First-principles data

| compound | symmetry | observed | method | remark | calculated bandgap [eV] |
|---|---|---|---|---|---|
| triclinic C10H14N2O4 | P-1, #2 | - | HSE06 | - | 2.10 |
| NiCrSe4 | C2/m | - | HSE06 | - | 0.00 |
| hexagonal Ti2I3Br3 | P-62m, #189 | - | HSE06 | - | 2.26 |
| Cs2KDyCl6 | Fm-3m | - | HSE06 | 4f levels left out | 6.62 |
| monoclinic Ag4OF2 | C2/m, #12 | - | HSE06 | - | 0.00 |
| trigonal NiHfTeO6 | P-31c, #163 | - | HSE06 | - | 4.25 |
| monoclinic Fr5AmO6 | C2/m, #12 | - | HSE06 | - | 1.82 |
| TlCdFeF6 | P-31c | - | HSE06 | - | 3.91 |
| cubic TiPtAuAl | F-43m, #216 | - | HSE06 | - | 0.00 |
| RbZnPO4 | P21 | - | HSE06 | - | 5.70 |
| rhombohedral ZrNI | R-3m, #166 | - | HSE06 | - | 1.48 |
| tetragonal YAu2Al2 | P4/nmm, #129 | - | r2SCAN | - | 0.00 |
| monoclinic Cu2Fe2Ge4O13 | P21/m, #11 | - | r2SCAN+U | - | 2.66 |
| rhombohedral Th3N4 | R-3m, #166 | band gap 1.7 eV | GW (G0W0@r2SCAN) | - | 2.49 |
| orthorhombic Rb5O2F | Cmcm, #63 | - | HSE06 | - | 1.40 |
| monoclinic Na3La2NpS6 | C2/m, #12 | - | HSE06 | - | 2.15 |
| rhombohedral Rb2K2HgAs2 | R-3m, #166 | - | r2SCAN+rVV10 | - | 0.92 |
| orthorhombic SrZn2F7 | Cmmm, #65 | - | r2SCAN | - | 0.00 |
| orthorhombic Zr3Ni2 | Immm, #71 | - | r2SCAN | - | 0.00 |
| NiPS | Pmn21 | - | HSE06 | - | 0.00 |
| tetragonal La4Mg3Ag | P4/mmm, #123 | - | r2SCAN | - | 0.00 |
| monoclinic RaCr(PO4)2 | C2/m, #12 | - | HSE06 | - | 1.80 |
| tetragonal Rb4FeS4 | P42/nmc, #137 | - | r2SCAN+rVV10 | - | 0.20 |
| trigonal RbK2GdTa2O8 | P-3m1, #164 | - | HSE06 | - | 5.80 |
| triclinic C12H30O24Sm2 | P-1, #2 | - | HSE06 | 4f levels left out | 4.51 |
| Cs4PdAs2S8 | P-1 | - | HSE06 | - | 2.97 |
| LiSr3OsO6 | R-3c | - | r2SCAN | - | 1.53 |
| cubic Hf2Rh6C | Fm-3m, #225 | - | r2SCAN | - | 0.00 |
| tetragonal Mg2Cd3TeS4 | I-4m2, #119 | - | GW (G0W0@r2SCAN) | - | 2.23 |
| cubic Ba4AgSn3O12 | Im-3m, #229 | - | HSE06 | - | 0.74 |
| monoclinic GaAlS3 | Cc, #9 | - | HSE06 | - | 3.36 |
| orthorhombic LiSr3As2H | Pnma, #62 | - | HSE06 | - | 2.13 |